Computed values

formula & space group & system & theory & result & lab value \\
\hline
NaCo₃F₈ & No. 2 & - & r2SCAN+U & largest atomic magnetic moment 3.11 μ_B; μ_0M_s 0.32 T; ferromagnetic stabilization energy relative to the lowest competing magnetic order -30.7 meV per magnetic atom & - \\
Fe₃CoPt & No. 62 & - & GGA-PBE & largest atomic magnetic moment 2.87 μ_B; μ_0M_s 1.92 T; modulus of the electron spin polarization P(E_F) 65 %; ferromagnetic stabilization energy relative to the lowest competing magnetic order 79 meV per magnetic atom & - \\
BeBCN3 & Cmc21 & - & r²SCAN & formation enthalpy -0.81 eV per atom & - \\
Li2Ca3V2F12 & C2/m & - & r2SCAN+U & formation enthalpy -3.55 eV per atom & - \\
LiAc₂TaO₆ & No. 87 & - & r²SCAN & formation enthalpy -3.38 eV per atom & - \\
SrGeTeO6 & P312 & - & DD-r2SCANH with spin-orbit coupling & computed E_gap 6.85 eV & - \\
scheelite-type SrMoO4 & I41/a & - & r2SCAN+rVV10 & net magnetic moment μ 0.00 μ_B/atom & - \\
CsBaCrF6 & F-43m & - & r2SCAN+U & formation enthalpy -3.46 eV per atom & - \\
AgNbO₃ & No. 146 & treated as non-magnetic & r²SCAN & mean atomic volume 12.3 A^3/atom & AgNbO3 (Pbcm): volume 12.15 Å³/atom (292 K, diffraction) \\
K₃SiCl₆ & No. 12 & - & r2SCAN+rVV10 & net magnetic moment μ 0.00 μ_B/atom & - \\
HgV₂I₄ & No. 227 & - & r2SCAN+U+rVV10 & mean atomic volume 36.5 A^3/atom & - \\
ThHf₂Te₆ & No. 148 & - & r2SCAN+rVV10 & net magnetic moment μ 0.00 μ_B/atom & - \\
Li₂BaSnS₄ & No. 121 & - & r2SCAN+rVV10 & formation enthalpy -1.47 eV per atom & - \\
MnFeS₂ & No. 26 & - & r²SCAN & ρ 3.60 g/cm³; energy above the lowest-energy combination of other phases 36 meV per atom; cohesive energy per atom 4.25 eV per atom & - \\
NaNbCl₆ & No. 149 & - & r2SCAN+rVV10 & formation enthalpy -1.71 eV per atom & - \\
GaVO4 & Cmcm & no spin & r²SCAN & mean atomic volume 11.4 A^3/atom & - \\
UReB4 & Cmmm & - & r²SCAN & modulus of rigidity (G) 219 GPa; Young's modulus 511 GPa & - \\
CoAlF₆ & No. 225 & treated as non-magnetic & GGA-PBE & modulus of rigidity (G) 68 GPa; Young's modulus 171 GPa & - \\
Mg₂In₂Se₅ & No. 5 & - & r2SCAN+rVV10 & formation enthalpy -1.00 eV per atom & - \\
IrTeO₆ & No. 148 & - & r²SCAN & ρ 7.65 g/cm³; cohesive energy per atom 4.00 eV per atom; D(E_F) 0.076 per eV per atom & - \\
CaNiAl₂ & No. 63 & - & GGA-PBE & net magnetic moment μ 0.00 μ_B/atom & - \\
BaGa₂Te₄ & No. 97 & - & HSE & computed min. direct gap 1.54 eV & - \\
Au₂SnBr₂F₄ & No. 69 & - & HSE & computed E_gap 0.30 eV & - \\
SrWTeO₆ & No. 113 & - & r²SCAN & net magnetic moment μ 0.00 μ_B/atom & - \\
GdHf₂TaB₆ & No. 6 & - & r²SCAN & largest atomic magnetic moment 7.07 μ_B; μ_0M_s 0.00 T; modulus of the electron spin polarization P(E_F) 0.0 %; ferromagnetic stabilization energy relative to the lowest competing magnetic order -3 meV per magnetic atom & - \\
orthorhombic KSCN & - & - & r²SCAN & formation enthalpy -0.53 eV per atom & formation enthalpy -203 kJ/mol (298 K) \\
KSiBO4 & P63 & - & r²SCAN & formation enthalpy -2.72 eV per atom & - \\
Y₃Mn₅O₁₂ & No. 6 & - & r²SCAN & computed E_gap 0.34 eV & - \\
Li₃Zr₆Cl₁₁ & No. 164 & - & r²SCAN & mean atomic volume 21.0 A^3/atom & - \\
SrMnF₆ & No. 166 & - & r²SCAN & largest atomic magnetic moment 2.43 μ_B; μ_0M_s 0.00 T; ferromagnetic stabilization energy relative to the lowest competing magnetic order -1 meV per magnetic atom & - \\
EuNi₅InAs₂ & No. 123 & - & GGA-PBE & net magnetic moment μ 0.00 μ_B/atom & - \\
Ta₄V₃ & No. 191 & - & r²SCAN & bulk modulus B_0 204 GPa & - \\